DFT results

Hf15SiO32 [P1]
functional: r2SCAN
atomic volume: 11.4 Å3/atom

wurtzite-derived Mg2PN3
functional: HSE06+D3
atomic volume: 10.4 Å3/atom
measured: volume 10.87 Å³/atom (diffraction)

Ta6NbW3 intermetallic [P21/m]
functional: r2SCAN
atomic volume: 17.3 Å3/atom

SrGaSn intermetallic [P63/mmc]
functional: r2SCAN
atomic volume: 28.4 Å3/atom
measured: volume 27.91 Å³/atom (diffraction)

Zr4Ga3Ge [Pmma]
functional: r2SCAN
atomic volume: 19.1 Å3/atom

Dy4TcGa12 [Im-3m]
functional: r2SCAN
atomic volume: 18.5 Å3/atom

Fe2Co5Ni5 [P4/mmm]
functional: r2SCAN
atomic volume: 10.8 Å3/atom

monoclinic Ga2S3
functional: r²SCANh
atomic volume: 21.9 Å3/atom
measured: volume 21.34 Å³/atom (294 K, diffraction)

Ca2Ga2GeO7 [P21]
functional: r²SCAN+rVV10
atomic volume: 13.3 Å3/atom

magnesium mercury sulfide Mg2HgS3 [Cmc21]
functional: HSE06
atomic volume: 23.7 Å3/atom

La2Pd3Ag4 intermetallic [Cmcm], nonmagnetic calculation
functional: r2SCAN
atomic volume: 20.0 Å3/atom

Li7O2BrCl2 [I4/mmm]
functional: r2SCAN
atomic volume: 12.9 Å3/atom

silver zinc gallium selenide AgZn2GaSe4 [I-42m]
functional: HSE06+D3
atomic volume: 23.0 Å3/atom

radium manganese fluoride RaMn23F48 [P1]
functional: r²SCAN+U
atomic volume: 13.2 Å3/atom

cubic perovskite CsHgF3
functional: r²SCAN+rVV10
atomic volume: 18.9 Å3/atom
measured: volume 19.09 Å³/atom (diffraction)

tantalum aluminum carbide Ta2Al2C [P-3m1]
functional: r2SCAN
atomic volume: 14.9 Å3/atom

CaSn4Te5 [I4/m]
functional: r²SCAN+rVV10
atomic volume: 32.0 Å3/atom

nickel aluminum silicide Ni4Al3Si [R3]
functional: r2SCAN
atomic volume: 11.7 Å3/atom

In4SiO8 [C2/m]
functional: r2SCAN
atomic volume: 13.0 Å3/atom

LiZrPd6 intermetallic [P4/mmm]
functional: r2SCAN
atomic volume: 15.3 Å3/atom

BiAsS3 [Pnma]
functional: r²SCAN+rVV10
atomic volume: 24.8 Å3/atom

Mg(SH)I [Pmn21], nonmagnetic calculation
functional: r²SCAN+rVV10
atomic volume: 21.7 Å3/atom

potassium tantalum nickel selenide K2TaNiSe4 [C2/c]
functional: r²SCAN+rVV10
atomic volume: 28.2 Å3/atom

platinum zinc antimonide Pt6ZnSb [Fm-3m]
functional: PBEsol
atomic volume: 15.4 Å3/atom